With DD-r2SCANH with spin-orbit coupling, we obtain for Zn3Ta2O8 (C2/c) a calculated band gap of 6.49 eV. When Zn3Ta2O8 (C2/c) is measured, the band gap is 4.5 eV (powder, UV-Vis diffuse reflectance).